Calculated properties

Q: What does DFT-PBEsol give for ordered Cs2Na0.5Li0.5SbCl6 (I4/mmm) (-2% uniaxial strain along [001])?
A: The unit cell dimension a is 10.69 Å, the unit-cell edge length c is 10.36 Å, the theoretical density is 3.453 g cm⁻³, the mean NN distance is 2.804 Å, the distance from cesium to the closest atom in its first coordination shell is 3.722 Å and the longest Cs–neighbour distance in the first coordination sphere is 3.782 Å.

Task: estimate the r2SCAN+D3(BJ) result for Bi2O3 (Fd-3m) (+1% biaxial strain in the (111) plane).
Answer: mean atomic volume 17.7 Å³/atom
Measurements on unstrained Bi2O3 (P-421c) find a volume of 16.88 Å³/atom (diffraction).

Q: What does EAM (force field) give for CoAg (R-3m) (at 9 GPa)?
A: The mean atomic volume is 13.6 Å³/atom.

Q: What does HSE03 give for ScPb2TaO6 (Amm2) (-1% biaxial strain in the (001) plane)?
A: The theoretical direct gap Eg,dir is 3.749 eV.

Q: What does DFT-r2SCAN give for VS (vanadium(II) sulfide) (P-6m2)?
A: The DOS near EF (about ±0.2 eV) is 0.731 states/eV per atom and the average vF is 3.545 10⁵ m/s.

Task: estimate the DFT (LDA) result for a sheet of Ge2SSe.
Answer: theoretical direct gap Eg,dir 1.043 eV

Q: What does DFT-PBEsol give for ordered Ti0.5Zr0.5N (P-6m2) (on the lattice of HfZrN2)?
A: The magnetic moment is 0.15 μ_B/atom.

Task: estimate the PET-OMat-S (machine-learned potential) result for ordered Ta0.5Nb0.5C (R-3m).
Answer: mean atomic volume 11.3 Å³/atom